First-principles data

HfTiOS (R3m) / MACE-MPA-0 (machine-learned potential) / bulk modulus 161 GPa
Cu3SbTe4 (I-42m) / optB88-vdW / formation energy per atom -0.04 eV atom⁻¹
PdSiGe (Pmn2_1) / DFT-PBEsol / formation energy per atom -0.30 eV atom⁻¹
NbSe (P63/mmc) / RPA@r2SCAN / formation energy per atom -0.73 eV atom⁻¹
CaLa2Ga3 (P4/mmm) / DFT (LDA) / lowest optical phonon frequency at Γ (imaginary shown as negative) 56.83 cm^-1
Zr2RuRh (Fm-3m) / DFT (LDA) / lowest optical phonon frequency at Γ (imaginary shown as negative) 141.1 cm^-1
CaAg2Ga3 (P6/mmm) / DFT-PBEsol / density 6.850 g/cm^3 / average nearest-neighbor distance 2.773 Å / cell length a 5.447 Å / c 4.386 Å / mean distance d_avg of the 6 nearest atoms from the Ag site 2.699 Å
NaLiTeO4 (I-4) / DFT (r2SCAN) (remark: without LO-TO splitting) / highest phonon wavenumber at q = 0 (without LO–TO splitting) 796 cm^-1
Hg2Zn3S5 (R3m) / DFT-PBEsol / C13 48.70 GPa / C33 131.3 GPa / C44 21.33 GPa / Poisson's ratio (Voigt–Reuss–Hill average) 0.343 / polycrystalline longitudinal sound velocity 4.154 km s⁻¹ / transverse elastic wave velocity in the polycrystal 2.032 km s⁻¹
Bi3O4Br (P4/mmm) / DFT-PBEsol / refractive index n (λ = 193 nm) 2.049 / extinction coefficient at 193 nm 2.075 / direction-averaged n(0) 2.620
layered hexagonal MgMoN2, +2% biaxial strain parallel to (0001) / DFT (LDA) / V/N 9.7 Å3/atom [experimental value: unstrained MgMoN2 (P63/mmc): volume 9.68 Å³/atom (298 K, diffraction)]
NaTe (P6_3/mmc) / hybrid DFT (HSE06) / calculated lowest direct band-gap energy E_dir 1.006 eV